DFT results

## γ-InSe in R3m
evGW0@r2SCAN results
computed VBM–CBM gap: 1.38 eV
measured: band gap = 1.26 eV (300 K, Photoluminescence)

## BaIrSiO$_{6}$ in P312
PBEsol results
computed VBM–CBM gap: 0.00 eV

## C$_{26}$H$_{8}$Br$_{2}$F$_{14}$N$_{2}$O$_{4}$ in P-1, P = 1 GPa
HSE06+D3 results
computed VBM–CBM gap: 2.51 eV

## KLiMoO$_{4}$ in I-4, cell parameters taken from KLiCrO$_{4}$
rSCAN results
computed VBM–CBM gap: 5.08 eV

## Nb2Au in I4/mcm
HSE06 results
computed VBM–CBM gap: 0.00 eV

## Sr4In2Ag6Sn3Ge5 in Fmm2
HSE06 results
computed VBM–CBM gap: 0.00 eV

## CoGaAl$_{2}$ in Cmcm, -3% equibiaxial strain in (010), other strain components zero
HSE06 results
computed VBM–CBM gap: 0.00 eV

## Ag2CdBr2I2 in P1
GFN1-xTB (tight binding) results
computed VBM–CBM gap: 2.89 eV

## WPd$_{6}$Ga in P4/mmm, -2% (100) biaxial strain
r2SCAN results
computed VBM–CBM gap: 0.00 eV

## Mn$_{3}$Ir$_{4}$Ga in Pmmm, -0.8% (001) biaxial strain
HSE06 results
computed VBM–CBM gap: 0.00 eV

## MoWO$_{5}$ in Amm2
PBEsol results
computed VBM–CBM gap: 0.00 eV

## Ba$_{3}$In$_{4}$O$_{9}$ in R32
DD-RSH-CAM results
computed VBM–CBM gap: 3.91 eV

## LiVPtZn in F-43m, cell parameters taken from LiNbPtZn
r2SCAN results
computed VBM–CBM gap: 0.27 eV

## Mg$_{3}$Pd$_{4}$Ga$_{2}$ in P-3m1, +2.4% equibiaxial strain in (0001), other strain components zero
HSE06 results
computed VBM–CBM gap: 0.00 eV

## CaAgAsS$_{4}$ in I-4, I-4 ordering, 100% unlike pairs
B1WC results
remark: doubtful: the cells may differ in a second way, such as a distortion that only some of them made, so their differences needn't come from the stated change
computed VBM–CBM gap: 3.00 eV

## Hf$_{3}$ZrC$_{2}$ in Pm
MN12-L results
computed VBM–CBM gap: 0.00 eV

## Zn2Hg2STe3 in R3m
PBEsol results
computed VBM–CBM gap: 0.00 eV

## Cu$_{2}$CdCl$_{4}$ in I-42m, cell parameters taken from Cu$_{2}$ZnCl$_{4}$
LDA results
computed VBM–CBM gap: 0.69 eV

## Ni$_{2}$Ti$_{3}$O$_{8}$ in C2/m
PBEsol results
remark: doubtful: the gap is so narrow that the bands may be crossed or inverted
computed VBM–CBM gap: 0.10 eV

## V3Ta5 in P4/mmm
HSE06 results
computed VBM–CBM gap: 0.00 eV

## NbW$_{3}$S$_{3}$Se$_{5}$ in P3m1, -1% (0001) biaxial strain
rev-vdW-DF2 results
computed VBM–CBM gap: 0.00 eV

## Ta2Ru5Co in P4/mmm, -3% biaxial strain in the (100) plane
PBEsol results
computed VBM–CBM gap: 0.00 eV

## Ni$_{2}$RhAl$_{3}$ in P3m1
WC results
computed VBM–CBM gap: 0.00 eV

## TaRu$_{2}$In in Fm-3m
HSE06 results
remark: doubtful
computed VBM–CBM gap: 0.41 eV

## Rb2InGaAs2O in Cm, at 2 GPa
DD-RSH-CAM results
computed VBM–CBM gap: 2.05 eV

## La$_{2}$SnBr$_{2}$ in R-3m, +2% equibiaxial strain in (0001), other strain components zero
PBEsol+D3 results
computed VBM–CBM gap: 0.17 eV

## Cd4Se2STe in Cm
HSE06@PBE results
computed VBM–CBM gap: 1.05 eV

## MgHf$_{3}$Ir$_{2}$NiIn$_{2}$ in Amm2
LDA results
computed VBM–CBM gap: 0.00 eV

## Cd$_{3}$MgZn$_{2}$Se$_{5}$Te in Cm, strained +2.25% in shear between [100] and [010]
GLLB-SC results
computed VBM–CBM gap: 1.79 eV

## Se$_{3}$Te$_{2}$ in Cc, +3.6% equibiaxial strain in (001), other strain components zero
HSE06+D3(BJ) results
computed VBM–CBM gap: 1.54 eV
measured: Te0.4Se0.6 (alloy, P3121): band gap = 1.25 eV (film, transmittance and reflectance)

## In$_{2}$AlSb$_{3}$ in I4/mmm, uniaxially strained by +3% along [110]
revTPSS results
computed VBM–CBM gap: 0.00 eV

## AgBiTe$_{2}$ in P4/mmm
MS0 results
computed VBM–CBM gap: 0.00 eV
measured: AgBiTe2 (rocksalt (B1), Fm-3m): band gap = 0.3 eV